Simulation summary

With RPBE//rev-vdW-DF2, we obtain for RuI3 (ruthenium(III) iodide) in Pmmn (remark: not checked against measurements) a formation energy (from solid Ru and I₂ gas) of -0.1 eV per atom. Calculations on Ni3B (trinickel boride) in Pnma with RPBE//rev-vdW-DF2 (remark: not checked against measurements) yield a formation energy of -0.2 eV per atom. As measured, it has a formation enthalpy of -0.23 eV/atom (orthorhombic, 298 K). Calculations on MoC (molybdenum monocarbide) in P-6m2 with PBEsol on r2SCAN geometries yield a formation energy (against diamond) of -0.2 eV per atom. With rev-vdW-DF2, we obtain for V4Zn5 in I4/mmm (remark: not checked against measurements) a formation energy of -0.1 eV per atom. Calculations on CdI2-type cobalt(II) bromide with optB88-vdW//rev-vdW-DF2 (remark: not checked against measurements; open d shells are described poorly without a U) yield a formation energy (from solid Co and Br₂ gas) of -0.6 eV per atom. With PBEsol on r2SCAN geometries, we obtain for TaN (tantalum nitride) in P-62m a formation energy of -1.3 eV per atom. In the lab, TaN (phase not stated) shows a formation enthalpy of -58.2 kcal/mol (298 K). With optB88-vdW//rev-vdW-DF2, we obtain for γ-Al4Cu9 a formation energy of -0.2 eV per atom. When it is measured, the formation enthalpy is -294 kJ/mol (298 K). Calculations on MoCl3 (molybdenum trichloride) in C2/c with r2SCAN+rVV10//rev-vdW-DF2 (remark: not checked against measurements; open d shells are described poorly without a U) yield a formation energy of -1.3 eV per atom. Measurements on MoCl3 (phase not stated) find a formation enthalpy of -94 kcal/mol. Calculations on D023 HfAl3 in I4/mmm with r2SCAN+rVV10//rev-vdW-DF2 yield a formation energy of -0.4 eV per atom. When HfAl3 (I4/mmm) is measured, the formation enthalpy is -148 kJ/mol (give or take 0.021, at 300 K, by direct drop calorimetry). With r2SCAN+rVV10//rev-vdW-DF2, we obtain for intermetallic ScZn12 in I4/mmm (remark: not checked against measurements; counts from a magnetic state of an element, which rev-vdW-DF2 finds nonmagnetic) a formation energy of -0.2 eV per atom. Calculations on VP2 (vanadium diphosphide) in C2/m with r2SCAN+rVV10//rev-vdW-DF2 (remark: not checked against measurements) yield a formation energy (from solid V and black phosphorus) of -0.7 eV per atom. Calculations on cuprite (cuprous oxide) with rev-vdW-DF2 (remark: not checked against measurements) yield a formation energy of -0.5 eV per atom. Experimentally, Cu2O (Pn-3m) has a formation enthalpy of -168.6 kJ/mol (cubic). Calculations on NiO (nickel oxide) in R-3m with rev-vdW-DF2 (remark: not checked against measurements; open d shells are described poorly without a U) yield a formation energy of -0.7 eV per atom. Experiment gives it a formation enthalpy of -239.7 kJ/mol, or -1.242 eV/atom (powder, 298 K, experimental value from Kubaschewski's thermochemical tables). Calculations on IrB in Cmcm with rev-vdW-DF2 (remark: not checked against measurements) yield a formation energy of -0.2 eV per atom. Calculations on WCl5 (tungsten pentachloride) in C2/m with RPBE//rev-vdW-DF2 (remark: not checked against measurements; open d shells are described poorly without a U) yield a formation energy of -0.8 eV per atom. Experimentally, it has a formation enthalpy of -123 kcal/mol (298 K). Calculations on intermetallic ZrZn22 in Fd-3m with rev-vdW-DF2 (remark: not checked against measurements) yield a formation energy of -0.1 eV per atom. With RPBE//rev-vdW-DF2, we obtain for antifluorite dirhodium phosphide (remark: not checked against measurements) a formation energy (from solid Rh and black phosphorus) of -0.8 eV per atom. With DFT (r2SCAN), we obtain for VC in Fm-3m (remark: run without spin, though r2SCAN would give the crystal moments) a formation energy of -0.6 eV per atom. In experiments on VC (Fm-3m), the formation enthalpy is -100.9 kJ/mol (NaCl type). Calculations on Ta3Br7 in Cmce with rev-vdW-DF2 (remark: not checked against measurements) yield a formation energy (from solid Ta and Br₂ gas) of -1.1 eV per atom. Calculations on NbAl3 (niobium trialuminide) in I4/mmm with DFT (r2SCAN) yield a formation energy of -0.5 eV per atom. With rev-vdW-DF2 in VASP, we obtain for MnP-type rhodium silicide a formation energy of -0.8 eV per atom. When RhSi (P213) is measured, the formation enthalpy is -122.17 kJ/mol. With optB88-vdW//rev-vdW-DF2, we obtain for Sc4C3 in I-43d (remark: not checked against measurements) a formation energy of -0.6 eV per atom. With r2SCAN+rVV10//rev-vdW-DF2, we obtain for C40 NbSi2 in P6422 a formation energy of -0.6 eV per atom. In the lab, it shows a formation enthalpy of -0.4771 eV/atom (hexagonal, 298 K). With optB88-vdW//rev-vdW-DF2, we obtain for the palladium silicide Pd3Si in Pnma (remark: counts from a falsely ferromagnetic state of an element) a formation energy of -0.5 eV per atom. As measured, it has a formation enthalpy of -253 kJ/mol (298 K). With RPBE//rev-vdW-DF2, we obtain for alpha-molybdenum(II) chloride (remark: not checked against measurements) a formation energy of -0.9 eV per atom. As measured, it has a formation enthalpy of -67.4 kcal/mol (298 K). With optB88-vdW//rev-vdW-DF2 in VASP, we obtain for B2 RhAl in Pm-3m a formation energy of -1.1 eV per atom. When it is measured, the formation enthalpy is -212.7 kJ/mol, or -1.102 eV/atom (powder, direct synthesis calorimetry). With optB88-vdW//rev-vdW-DF2, we obtain for rock-salt hafnium nitride (remark: not checked against measurements) a formation energy of -1.9 eV per atom. Measurements on it find a formation enthalpy of -88.2 kcal/mol, or -1.91 eV/atom (B1, 298 K). Calculations on Ti3SiC2 (titanium silicon carbide) in P63/mmc with optB86b-vdW on r2SCAN geometries yield a formation energy (against diamond) of -0.9 eV per atom. With rev-vdW-DF2, we obtain for SiB3 in Imma (remark: not checked against measurements) a formation energy of 0.0 eV per atom. Calculations on intermetallic MoAl12 in Im-3 with RPBE//rev-vdW-DF2 yield a formation energy of -0.1 eV per atom. With RPBE on rescaled r2SCAN geometries, we obtain for TaSi2 (tantalum disilicide) in P6222 a formation energy of -0.5 eV per atom. Experimentally, TaSi2 (P6222) has a formation enthalpy of -119.3 kJ/mol (hexagonal). Calculations on B20 PtAl in P213 with optB88-vdW//rev-vdW-DF2 yield a formation energy of -1.1 eV per atom. Measurements on it find a formation enthalpy of -47.95 kcal/mol, or -1.04 eV/atom (298 K).